compound  space group  system  theory  remark  result  lab value
Dion–Jacobson layered perovskite CsLaNb2O7  -  +2% uniaxial strain along [100]  DFT (PBE)  -  length of lattice vector c 11.38 Å; calculated density 5.282 g cm⁻³; average nearest-neighbor distance ⟨dNN⟩ 2.129 Å; smallest first-neighbour distance of oxygen 1.785 Å; distance from O to its farthest first-shell neighbor 2.230 Å; average transverse strain -0.449 %  unstrained CsLaNb2O7 (P4/mmm): a = 3.908, c = 11.16 Å (296 K, diffraction)
hexagonal PdCoSi  P-62m  -  DFT (PBEsol)  -  theoretical bandgap energy 0.0 eV  -
Pb3CdTe4  R-3m  -  PET-OMat-S (machine-learned potential)  -  lowest Γ-point phonon frequency excluding acoustic modes (imaginary reported as negative) 10.89 cm^-1  -
monoclinic Li5SbO5  C2/m  -  r2SCAN meta-GGA  -  electron band mass 0.57 m_e  -
monoclinic Y5Al3N8  C2/m  -  r2SCAN meta-GGA  -  directionally averaged hole effective mass (harmonic mean) 0.482 m_e  -
hexagonal Re2SSe3  P-6m2  -  DFT (PBE)  doubtful: it includes the strain energy of another functional's geometry  E_form -0.1 eV atom⁻¹  -
CsSr2AsI2  P-6m2  -  DFT (PBEsol)  -  elastic constant C13 12.48 GPa; elastic constant C33 47.89 GPa; elastic constant C44 14.53 GPa  -
trigonal GaAlAs2  P3m1  at 2 GPa  MS2  -  electron band mass 0.15 m_e  -
Sr2HfTiO6  I4/m  +1.2% biaxial strain in the (001) plane  DFT (PBEsol)  -  lattice strain perpendicular to the (001) planes -0.700 %  -
cubic RbOs2O6  Fd-3m  +3% uniaxial strain along [001], other dimensions held  DFT (PBEsol)  -  average nearest-neighbor distance ⟨dNN⟩ 2.059 Å; smallest first-neighbour distance of osmium 1.911 Å; distance from Os to its farthest first-shell neighbor 1.932 Å  -
trigonal Nb2CN  P-3m1  -1% biaxial strain in the (0001) plane  DFT (PBE)  -  theoretical bandgap energy 0.0 eV  -
orthorhombic MnS  Cmc21  +4.5% shear strain between [100] and [010]  DFT (PBEsol)  -  average nearest-neighbor distance ⟨dNN⟩ 2.316 Å; smallest first-neighbour distance of sulfur 2.316 Å; distance from S to its farthest first-shell neighbor 2.337 Å  -
beta-SrSi2  -  -1.2% uniaxial strain along [001]  r2SCAN meta-GGA  -  near-Fermi-level density of states (DOS, window half-width ≈ 0.2 eV) 0.284 states/eV per atom; strain-induced change in total energy 1.591 meV atom⁻¹; σ (uniaxial, tension positive) -1.793 GPa  -
TiPtSi  Pnma  -  DFT (PBE)  -  lowest Γ-point phonon frequency excluding acoustic modes (imaginary reported as negative) 73.90 cm^-1  -
KCuVN2  P-4m2  +2% uniaxial strain along [110], other dimensions held  DFT (PBEsol)  -  net magnetization 0.2 Bohr magnetons per atom  -
Sb2S3  Pnma  +1.5% uniaxial strain along [010], other dimensions held  PBE+D3(BJ)  without LO-TO splitting  maximum zone-center phonon frequency (no LO-TO splitting) 323 cm^-1  -
MgCuPCl  Pmm2  +1.5% uniaxial strain along [100], other dimensions held  DFT (PBEsol)  -  theoretical bandgap energy 0.0 eV  -
hexagonal W6CdSnSe6  P-6  -  PET-OMat-S (machine-learned potential)  without LO-TO splitting  maximum zone-center phonon frequency (no LO-TO splitting) 231 cm^-1  -
hexagonal Ru4GeSi  P-6m2  at 6 GPa  DFT-LDA  -  average volume per atom 13 Å³ per atom  -
CuAu-ordered GaAlN2  P-4m2  -  r2SCAN+rVV10  -  G_VRH 120.8 GPa; modulus of elasticity (Hill average) 303.3 GPa; elastic constant C11 409.0 GPa; elastic constant C12 51.95 GPa; elastic constant C13 160.6 GPa  -
ScAlO3  R32  -  DFT (PBE)  -  a-axis lattice constant 5.111 Å; length of lattice vector c 13.71 Å; calculated density 3.852 g cm⁻³; average nearest-neighbor distance ⟨dNN⟩ 1.972 Å; smallest first-neighbour distance of oxygen 1.925 Å; distance from O to its farthest first-shell neighbor 2.029 Å  ScAlO3 (perovskite, Pnma): density 4.28 g/cm³
tetragonal Zr2HF  P-4m2  at 6 GPa  PET-OMat-S (machine-learned potential)  -  average volume per atom 14 Å³ per atom  -
orthorhombic WMoN2  Pmm2  +1.5% uniaxial strain along [100]  r2SCAN+SOC  -  near-Fermi-level density of states (DOS, window half-width ≈ 0.2 eV) 0.528 states/eV per atom; mean Fermi speed 5.270 10⁵ m/s  -
BaSrNb2O6  P4/mmm  -  DFT (PBE)  -  near-Fermi-level density of states (DOS, window half-width ≈ 0.2 eV) 0.245 states/eV per atom  -